First-principles data

formula, symmetry, system, method, result, observed
Ge7Si5, "P3m1, trigonal", "substitutional In impurity at the Si site (InSi) (site 1 of 5), 1/15 substitution", DFT (r2SCAN), length of lattice vector a 3.965 Å; unit cell dimension c 19.33 Å; mean dopant-site bond length (CN = 4) 2.552 Å; atomic volume change ΔΩ/Ω0 1.670 %, -
calcium palladium bromide (CaPdBr6), "R-3, rhombohedral", "substitutional Ir impurity at the Pd site (IrPd), 1/4 substitution", DFT (PBE), length of lattice vector a 6.720 Å; unit cell dimension c 18.43 Å; mean dopant-site bond length (CN = 6) 2.496 Å; atomic volume change ΔΩ/Ω0 -0.145 %, -
Ba3ZrRu2O9, P63/mmc, -, DFT (PBEsol), length of lattice vector a 5.759 Å; unit cell dimension c 14.24 Å, "a = 5.783, c = 14.251 Å (diffraction)"
Al4PAs2Sb, P-42m, "Ge substituting for P, 1 in 4", DFT (r2SCAN), length of lattice vector a 5.768 Å; unit cell dimension c 5.773 Å; mean dopant-site bond length (CN = 4) 2.472 Å; atomic volume change ΔΩ/Ω0 0.915 %, -